Computed values

1. hexagonal-diamond Ge (P63/mmc), (11-20) surface, 4.0 Å film, hydrogen-capped: PBEsol+D3(BJ) ionization potential (IP) 5.34 eV
2. monoclinic ordered In₀.₇₅Ga₀.₂₅P (Cm), (010) surface plane, thickness t = 6.1 Å: r²SCAN ionization potential (IP) 5.46 eV
3. trigonal InAl₂P₂As (P3m1), (112̄0) surface plane, thickness t = 4.0 Å: GGA-PBEsol ionization potential (IP) 5.72 eV
4. monoclinic In₃Ga₃Sb₂As₄ (Cm), (010) surface plane, thickness t = 6.4 Å: LDA ionization potential (IP) 4.75 eV
5. As3Sb3Se4Te5, sheet: GGA-PBE (remark: doubtful) ionization potential (IP) 4.68 eV
6. BAlSb2 (R3m), (11-20) surface, 8.1 Å film: PBE+D4 ionization potential (IP) 4.74 eV
7. orthorhombic Sb₂Se₃ (Pnma), atomically thin sheet, 1L: HSEsol ionization potential (IP) 5.65 eV; vs expt.: Sb2Se3 (orthorhombic, Pbnm setting, Pnma): ionisation energy 5.13 eV ((100) face, XPS valence band edge and secondary electron cut-off)
8. AuAlC2N4 (C2/m), (010) surface, 4.8 Å film: GGA-PBEsol ionization potential (IP) 5.64 eV
9. cubic copper oxide (Cu₂O) (Pn3̄m), (111) surface plane, thickness t = 4.9 Å: GGA-PBEsol ionization potential (IP) 5.24 eV; vs expt.: ionisation energy 5.78 eV ((111) face, 90 K, 6 eV laser photoemission)
10. reidite-type HfSiO₄, (001) surface plane, thickness t = 7.9 Å: GGA-PBE ionization potential (IP) 7.43 eV
11. CsSbF6 (R-3), (11-20) surface, 7.6 Å film: r²SCAN ionization potential (IP) 10.02 eV
12. GeSiO3, sheet: rVV10 ionization potential (IP) 6.00 eV
13. rhombohedral MgPbSSe (R3m), (112̄0) surface plane, thickness t = 4.0 Å: GGA-PBE ionization potential (IP) 5.33 eV
14. Bi2Sb2SeS2Te3, sheet: RPBE+D3 ionization potential (IP) 5.27 eV
15. InGaSe2 (Cm), sheet, 2 layers: r²SCAN+rVV10 (remark: doubtful) ionization potential (IP) 5.41 eV
16. trigonal lithium tin nitride (Li₂SnN₂) (P3̄m1), (112̄0) surface plane, thickness t = 8.1 Å: r²SCAN ionization potential (IP) 4.43 eV